Crystal  Space group  System  Functional  Remark  Result  experiment
CH3Cl3Sn  Pnma  at 1 GPa  rVV10  -  volume 17.7 Å³ per atom  CH3Cl3Sn (Pnma) at ambient pressure: volume 20.38 Å³/atom (293 K, diffraction)
KSeO4  P-1  ε_[100] = +2.25%, uniaxial  hybrid DFT (HSE06)  -  volume 18.4 Å³ per atom  -
CoNiAl3  Imm2  +1% biaxial strain in the (100) plane  PET-OMat-S (machine-learned potential)  -  volume 13.5 Å³ per atom  -
thionyl fluoride  P21/c  at 1 GPa  mBEEF  -  calculated band gap 5.52 eV  -
CH6F6N3As  R-3m  -  DFT-LDA  doubtful  hole mass (harmonic mean over directions) 6.118 m_e  -
triuranium silicide  I4/mcm  (100) in-plane biaxial strain of +3.6%, no out-of-plane cell relaxation  DFT (PBEsol)  -  calculated band gap 0.00 eV  unstrained U3Si (I4/mcm): band gap 0 eV (metallic, no gap)
Hg2SnGeSb3P  P1  -  DFT-LDA  -  density of states within about 0.2 eV of the Fermi level 0.048 states/eV per atom  -
In3Ga4N6As  Cm  -  PET-OMat-S (machine-learned potential)  -  formation energy -0.17 eV per atom  -
NiLi2Mn2O6  R3  -  DFT (PBEsol)  doubtful  hole mass (harmonic mean over directions) 5.760 m_e  -
Rb3KCu2As2  Pm  on the lattice of Rb3KCu2P2  AM05  -  mean electron effective mass 0.35 electron masses  -
Sr6N2BiAs  Fm-3m  -  PET-OMAD-S+D3(BJ) (machine-learned potential)  -  longitudinal speed of sound in a polycrystal 4.644 km/s; transverse speed of sound in a polycrystal 2.962 km/s; elastic Debye temperature 329.5 K  -
Hf2Zr2NbS10  P3m1  at 2 GPa  DFT-LDA  -  density of states within about 0.4 eV of the Fermi level 0.206 states/eV per atom  -